Computed values

In the lab, unstrained MoS2 (3R, R3m) shows a density of 5.0098 g/cm³ (single crystal). In the lab, unstrained MoS2 (rhombohedral, R3m) shows a = 3.16, c = 18.45 Å. PBE+D3(BJ) predicts that 3R-MoS2 in R3m (+1% uniaxial strain along [0001]) has an a of 3.150 Å, a length of lattice vector c of 18.14 Å, a mass density of 5.114 g cm⁻³, a mean nearest-neighbour distance of 2.399 Å, a min. S–1NN distance of 2.399 Å and a longest S–neighbour distance in the first coordination sphere of 2.400 Å.

DFT-PBEsol gives TaRuCoAl in P4mm (at 4 GPa) an a of 3.049 Å, a length of lattice vector c of 5.763 Å, a mass density of 11.40 g cm⁻³, a mean nearest-neighbour distance of 2.571 Å, a min. Co–1NN distance of 2.560 Å and a longest Co–neighbour distance in the first coordination sphere of 3.049 Å.

DFT-PBEsol gives Ti2CN in R-3m (+0.8% uniaxial strain along [0001]) an a of 3.001 Å, a length of lattice vector c of 29.70 Å, a mass density of 5.238 g cm⁻³, a mean nearest-neighbour distance of 2.117 Å, a min. Ti–1NN distance of 2.111 Å and a longest Ti–neighbour distance in the first coordination sphere of 2.147 Å.

DFT-PBE gives GeSi2N4 in I-42d an a of 6.584 Å, a length of lattice vector c of 6.680 Å, a mass density of 4.240 g cm⁻³ and a mean nearest-neighbour distance of 1.768 Å.

rev-vdW-DF2 predicts that ordered Si3.5Ge1.5C2 in R3m (pressure: 0.5 GPa) has an a of 3.044 Å, a length of lattice vector c of 74.73 Å, a mass density of 3.843 g cm⁻³, a mean nearest-neighbour distance of 2.088 Å, a min. Si–1NN distance of 1.847 Å and a longest Si–neighbour distance in the first coordination sphere of 2.749 Å.

When Zr2N2S (P63/mmc) at ambient pressure is measured, a = 3.611, c = 12.818 Å (diffraction). DFT-PBEsol gives Zr2N2S in P63/mmc (at 4.5 GPa) an a of 3.567 Å, a length of lattice vector c of 12.58 Å, a mass density of 5.809 g cm⁻³, a mean nearest-neighbour distance of 2.237 Å, a min. S–1NN distance of 2.764 Å and a longest S–neighbour distance in the first coordination sphere of 3.074 Å.

PBE+D3(BJ) gives ordered Cd0.5Hg0.5Cl0.75I1.25 in Pmm2 an a of 4.309 Å, a b-axis length of 4.388 Å, a length of lattice vector c of 22.40 Å, a mass density of 5.359 g cm⁻³, a mean nearest-neighbour distance of 2.702 Å and a min. Cd–1NN distance of 2.519 Å.

PBE+D3(BJ) gives ZrVS4 in P-3m1 ((0001) plane strained biaxially by -0.5%) an a of 3.430 Å, a length of lattice vector c of 11.12 Å, a mass density of 3.963 g cm⁻³, a mean nearest-neighbour distance of 2.457 Å, a min. Zr–1NN distance of 2.519 Å and a longest Zr–neighbour distance in the first coordination sphere of 2.519 Å.

DFT-PBE predicts that ordered Zn0.5Cd0.5Sn2O3 in Cm ((010) plane strained biaxially by +0.75%) has an a of 9.972 Å, a b-axis length of 5.486 Å, a length of lattice vector c of 8.659 Å, a mass density of 5.706 g cm⁻³, a mean nearest-neighbour distance of 2.161 Å and a min. O–1NN distance of 2.095 Å.

DFT-PBEsol gives PtPdSi in I-4m2 an a of 4.034 Å, a length of lattice vector c of 5.588 Å, a mass density of 12.03 g cm⁻³ and a mean nearest-neighbour distance of 2.454 Å.

DFT-PBE gives TmV6GaGe5 in P-6m2 an a of 5.223 Å and a length of lattice vector c of 8.581 Å.

As measured, YScO3 (perovskite, Pnma) has a density of 4.931 g/cm³ (from unit-cell volume). DFT-PBE predicts that YScO3 in P63/mmc has an a of 3.582 Å, a length of lattice vector c of 12.39 Å, a mass density of 4.388 g cm⁻³, a mean nearest-neighbour distance of 2.119 Å, a min. Y–1NN distance of 2.306 Å and a longest Y–neighbour distance in the first coordination sphere of 2.306 Å.

DFT-PBEsol predicts that ordered AlAs0.5Sb0.5 in R3m has an a of 4.182 Å, a length of lattice vector c of 41.07 Å, a mass density of 4.014 g cm⁻³ and a mean nearest-neighbour distance of 2.526 Å.

PBE+U predicts that Fe3B2O6 in Pnnm has an a of 4.629 Å, a b-axis length of 5.619 Å and a length of lattice vector c of 8.682 Å.

DFT-PBE predicts that Ru11Mo in Pmm2 (+1% strain applied along the [100] axis) has an a of 2.757 Å, a b-axis length of 12.91 Å, a length of lattice vector c of 4.716 Å, a mass density of 11.95 g cm⁻³, a mean nearest-neighbour distance of 2.658 Å and a min. Ru–1NN distance of 2.644 Å.

When unstrained BaMg2Bi2 (Al2CaSi2 type, P-3m1) is measured, the density is 5.95 g/cm³ (X-ray density). When unstrained BaMg2Bi2 (P-3m1) is measured, a = 4.86, c = 8.22 Å (diffraction). DFT-PBE gives BaMg2Bi2 in P-3m1 ((0001) plane strained biaxially by -3%) an a of 4.772 Å, a length of lattice vector c of 8.488 Å, a mass density of 5.992 g cm⁻³, a mean nearest-neighbour distance of 3.053 Å, a min. Ba–1NN distance of 3.560 Å and a longest Ba–neighbour distance in the first coordination sphere of 3.560 Å.

DFT-PBE gives LuY2Ni3Sb3 in P3m1 (+1% strain applied along the [11-20] axis) an a of 4.481 Å, a length of lattice vector c of 10.93 Å, a mass density of 7.764 g cm⁻³, a mean nearest-neighbour distance of 2.714 Å, a min. Sb–1NN distance of 2.670 Å and a longest Sb–neighbour distance in the first coordination sphere of 2.769 Å.

When LuFe2O4 (C2/m) is measured, a = 5.956, b = 3.437, c = 8.643 Å (synchrotron X-ray and neutron powder diffraction, on the paper's own axes). DFT-PBE predicts that LuFe2O4 in C2/m ((001) plane strained biaxially by -1%) has an a of 5.808 Å, a b-axis length of 3.399 Å, a length of lattice vector c of 8.835 Å, a mass density of 6.875 g cm⁻³, a mean nearest-neighbour distance of 1.993 Å and a min. Fe–1NN distance of 1.936 Å.

DFT-r2SCAN predicts that ordered K0.5Na1.5Ga3 in I4mm (pressure: 3 GPa) has an a of 5.839 Å, a length of lattice vector c of 13.10 Å, a mass density of 3.916 g cm⁻³, a mean nearest-neighbour distance of 2.694 Å, a min. Na–1NN distance of 2.920 Å and a longest Na–neighbour distance in the first coordination sphere of 3.543 Å.

DFT-PBE gives CuPt-ordered Ga2PAs in R3m (+3% uniaxial strain along [0001]) an a of 3.958 Å, a length of lattice vector c of 20.08 Å, a mass density of 4.486 g cm⁻³, a mean nearest-neighbour distance of 2.435 Å, a min. P–1NN distance of 2.424 Å and a longest P–neighbour distance in the first coordination sphere of 2.430 Å.

Measurements on La3Sn (Pm-3m) find a = 5.125 Å (diffraction). DFT-PBEsol predicts that La3Sn in Pm-3m has an a of 4.944 Å, a mass density of 7.356 g cm⁻³ and a mean nearest-neighbour distance of 3.496 Å.

DFT-r2SCAN predicts that ordered ZnSe0.2Te0.8 in Imm2 has an a of 4.264 Å, a b-axis length of 21.32 Å, a length of lattice vector c of 6.011 Å, a mass density of 5.569 g cm⁻³ and a mean nearest-neighbour distance of 2.573 Å.

DFT-PBE gives a two-dimensional (2D) nanosheet of PdTiMoSe6 an a of 3.288 Å, a b-axis length of 18.81 Å, a mean nearest-neighbour distance of 2.526 Å, a thickness t measured between outermost atomic centres of 3.896 Å, a min. Pd–1NN distance of 2.466 Å and a longest Pd–neighbour distance in the first coordination sphere of 2.487 Å.

DFT (LDA) predicts that AlBP2 in R3m has an a of 3.487 Å, a length of lattice vector c of 17.77 Å, a mass density of 2.655 g cm⁻³ and a mean nearest-neighbour distance of 2.066 Å.